First-principles data

We ran PET-OMat-S+D3(BJ) (machine-learned potential) on α-Bi₂Se₃ (remark: without LO-TO splitting) and found that its highest phonon wavenumber at q = 0 (without LO–TO splitting) is 178 cm^-1. Measurements on it find a highest zone-centre phonon of 172.5 cm⁻¹ (Raman).